DFT results

We ran PET-OMat-S+D3(BJ) (machine-learned potential) on CuPt-ordered In₀.₅Ga₀.₅As (R3m, #160) and found that its enthalpy of formation is -0.2 eV/atom.

When ScLiTe₄ (P2₁/c, #14) is calculated with PET-OMAD-S (machine-learned potential), the enthalpy of formation is -0.7 eV/atom.

We ran vdW-DF-C09 on ordered Sr₁.₅Ca₀.₅ZnWO₆ (P1, #1) and found that its enthalpy of formation is -2.9 eV/atom.

We ran PET-OMat-S (machine-learned potential) on TiCo2Al (P4/mmm) and found that its enthalpy of formation is -0.5 eV/atom. Measurements on TiCo2Al (Fm-3m) find a formation enthalpy of -220 kJ/mol (powder, 298 K, high-temperature direct synthesis calorimetry).